W$_4$Cr$_9$ [R$\bar{3}$m, no. 166], -2.4% biaxial (0001) strain at constant perpendicular cell length
functional: rVV10
density of states within about 0.4 eV of the Fermi level: 1.078 states/eV per atom

ordered Hf$_{1.5}$Zr$_3$Ti$_{1.5}$FeSe$_2$ [P31m, no. 157], at 1.5 gigapascals
functional: DFT-HSE06
density of states within about 0.4 eV of the Fermi level: 0.472 states/eV per atom

Ti$_2$CrPt$_9$ [P4/mmm, no. 123]
functional: DFT-r2SCAN
density of states within about 0.4 eV of the Fermi level: 0.635 states/eV per atom
spin polarisation near the Fermi level: 35.87 %
largest spin moment on one atom: 3.435 μB

ordered Sc$_4$Al$_{0.5}$In$_{0.5}$BiN$_2$ [Imm2, no. 44], (001) plane strained biaxially by +3%
functional: DFT-PBEsol
density of states within about 0.4 eV of the Fermi level: 0.504 states/eV per atom
energy relative to the unstrained cell: 18.98 meV/atom
mean in-plane stress, positive in tension: 5.838 GPa

G-phase MnAl$_{12}$
functional: WC
density of states within about 0.4 eV of the Fermi level: 0.294 states/eV per atom

TaO [I$\bar{4}$m2, no. 119], same cell size and shape as VO
functional: DFT-HSE06
density of states within about 0.4 eV of the Fermi level: 0.603 states/eV per atom

VMo$_3$S$_7$Se [P3m1, no. 156]
functional: rVV10
density of states within about 0.4 eV of the Fermi level: 0.148 states/eV per atom
spin polarisation near the Fermi level: -35.55 %
shear modulus (Hill average): 32.58 GPa
Young's modulus (Hill average): 81.60 GPa
elastic constant C11: 191.5 GPa
elastic constant C12: 52.34 GPa

MgAgZn$_2$Se$_4$ [Ama2, no. 40]
functional: DFT (LDA)
density of states within about 0.4 eV of the Fermi level: 0.383 states/eV per atom

Hf$_2$ZrNbS$_8$ [P3m1, no. 156], +1.6% uniaxial strain parallel to [1$\bar{1}$00]
functional: r²SCAN+D3(BJ)
density of states within about 0.4 eV of the Fermi level: 0.215 states/eV per atom
energy relative to the unstrained cell: 2.364 meV/atom
uniaxial stress, positive in tension: 2.275 GPa

CoPt$_6$Cu$_5$ [Immm, no. 71]
functional: DFT-r2SCAN
density of states within about 0.4 eV of the Fermi level: 0.770 states/eV per atom
spin polarisation near the Fermi level: -13.22 %
largest spin moment on one atom: 2.246 μB

Ti$_5$Ga$_6$ [Cmmm, no. 65]
functional: DFT-PBEsol
density of states within about 0.4 eV of the Fermi level: 0.669 states/eV per atom

WV$_2$O$_6$ [P4$_2$/mnm, no. 136], +1.5% uniaxial strain parallel to [100]
functional: DFT-PBEsol
density of states within about 0.4 eV of the Fermi level: 0.574 states/eV per atom
spin polarisation near the Fermi level: 40.79 %
largest spin moment on one atom: 1.212 μB
energy relative to the unstrained cell: 1.119 meV/atom
uniaxial stress, positive in tension: 2.346 GPa
experimental value: unstrained WV2O6 (P42/mnm): ordered moment = 0.9 μB (for V, neutron powder diffraction)

Nb$_2$Co$_5$NiAl$_4$ [I4/mmm, no. 139]
functional: DFT-PBEsol
density of states within about 0.4 eV of the Fermi level: 0.590 states/eV per atom
shear modulus (Hill average): 106.7 GPa
Young's modulus (Hill average): 272.2 GPa
elastic constant C11: 330.0 GPa
elastic constant C12: 123.0 GPa
elastic constant C13: 150.9 GPa

WTiSn2Se8 [C2/m], -1% biaxial strain in the (001) plane
functional: DFT-r2SCAN
remark: doubtful: the average over energy may be far from the value at the Fermi level itself, and can even change the other way
density of states within about 0.4 eV of the Fermi level: 0.453 states/eV per atom

Ba3Sc2Cr2As2O5 [I4/mmm], -3% biaxial strain in the (100) plane, other dimensions held
functional: DFT-PBEsol
density of states within about 0.4 eV of the Fermi level: 0.277 states/eV per atom
largest spin moment on one atom: 2.438 μB
mean in-plane stress, positive in tension: -6.786 GPa

KCoF$_3$ [P4/mmm, no. 123], +1.5% uniaxial strain parallel to [001]
functional: r²SCAN+rVV10
density of states within about 0.4 eV of the Fermi level: 0.688 states/eV per atom
largest spin moment on one atom: 2.733 μB
experimental value: unstrained KCoF3 (P4/mmm): ordered moment = 3.33 μB (powder, for Co, neutron diffraction)

Zr3TiSb4 [P3m1]
functional: r²SCAN+SOC
density of states within about 0.4 eV of the Fermi level: 0.556 states/eV per atom

HfTaSi$_4$C$_6$ [Cm, no. 8]
functional: MS2
density of states within about 0.4 eV of the Fermi level: 0.271 states/eV per atom

ordered TiNiGe$_{0.25}$Si$_{0.75}$ [Pm, no. 6], uniaxial ε_[100] = +1%, ε$_⊥$ = 0
functional: DFT-PBEsol
density of states within about 0.4 eV of the Fermi level: 0.541 states/eV per atom
energy relative to the unstrained cell: 1.105 meV/atom
uniaxial stress, positive in tension: 2.849 GPa

PuAl$_2$ [Cmmm, no. 65]
functional: DFT-PBEsol
remark: doubtful: the average over energy may be far from the value at the Fermi level itself, and can even change the other way
density of states within about 0.4 eV of the Fermi level: 1.794 states/eV per atom

Ta$_3$VMn$_4$Co$_8$ [Pm$\bar{3}$m, no. 221]
functional: optB86b-vdW
density of states within about 0.4 eV of the Fermi level: 0.851 states/eV per atom
spin polarisation near the Fermi level: 13.01 %
largest spin moment on one atom: 3.179 μB

La8Cu2Ag [C2/m], -0.8% biaxial strain in the (010) plane
functional: DFT-r2SCAN
density of states within about 0.4 eV of the Fermi level: 1.000 states/eV per atom
energy relative to the unstrained cell: 0.844 meV/atom
mean in-plane stress, positive in tension: -0.489 GPa

MoIr [Pnma, no. 62], -2% uniaxial strain parallel to [001]
functional: DFT-r2SCAN
density of states within about 0.4 eV of the Fermi level: 0.738 states/eV per atom
energy relative to the unstrained cell: 8.701 meV/atom
uniaxial stress, positive in tension: -9.026 GPa

CuMoSe4 [P-1], P-1 order with 0% unlike pairs
functional: DFT-PBEsol
density of states within about 0.4 eV of the Fermi level: 0.534 states/eV per atom